Computed values

Task: estimate the GGA-PBEsol result for trigonal InAl₂P₃ [P3m1, No. 156].
Answer: calculated energy gap 1.2 eV

Q: What does GGA-PBEsol give for OsSnSe [Pmn21] (on the lattice of OsSnS)?
A: The calculated energy gap is 0.5 eV.

Task: estimate the PBE0@PBE result for In2AlP2Sb [Imm2] (+1% uniaxial strain along [001]).
Answer: calculated energy gap 1.6 eV

Task: estimate the TPSS result for orthorhombic In₂Ga₂P₃Sb [Amm2, No. 38] (sheared by +4.5% between the [001] and [010] axes).
Answer: calculated energy gap 0.0 eV

Q: What does DFT-LDA give for SrB6 [Pm-3m] (on the lattice of LaB6)?
A: The calculated energy gap is 0.0 eV.
In experiments on unstrained SrB6 (cubic hexaboride, Pm-3m), the band gap is 1.15 eV (single crystal, ARPES).

Task: estimate the GGA-PBE result for hexagonal PdCo₃ [P-6m2, No. 187].
Answer: calculated energy gap 0.0 eV

Q: What does vdW-DF-cx give for tetragonal RhPtPb₄ [I422, No. 97] (sheared by +6.75% between the [001] and [110] axes)?
A: The calculated energy gap is 0.0 eV.

Task: estimate the HSE06@PBE result for trigonal YGe₂InTe₅ [P3m1, No. 156].
Answer: calculated energy gap 0.5 eV

Task: estimate the WC result for trigonal ReTiS₂Se₂ [P3m1, No. 156] (1.5 GPa).
Answer: calculated energy gap 0.0 eV

Task: estimate the PBE+D3(BJ) result for tetragonal MgSnO₂ [P4mm, No. 99].
Answer: calculated energy gap 1.5 eV

Q: What does GGA-PBE give for trigonal Pb₃SSe₂ [P-3m1, No. 164]?
A: The calculated energy gap is 0.4 eV.

Task: estimate the HSE result for orthorhombic SnTiO₂Se [Pmm2, No. 25] (5 GPa).
Answer: calculated energy gap 0.0 eV

Q: What does WC give for InGaAl2O6 [Cm] (+1% biaxial strain in the (001) plane)?
A: The calculated energy gap is 2.6 eV.

Q: What does HSE06@PBE give for polar orthorhombic HfO₂ [Pca2₁, No. 29] ((001)-plane biaxial strain: -1.2%)?
A: The calculated energy gap is 6.2 eV.
In experiments on unstrained HfO2 (phase not stated), the band gap is 5.8 eV.

Task: estimate the r²SCAN result for monoclinic IrNi₇Si₈ [Cm, No. 8] (2 GPa).
Answer: calculated energy gap 0.0 eV

Task: estimate the HSE06@PBE result for ZB GaAs (under uniaxial strain of -1% in the [111] direction).
Answer: calculated energy gap 1.2 eV
In the lab, unstrained GaAs (cubic, F-43m) shows a band gap of 1.4 eV (298 K).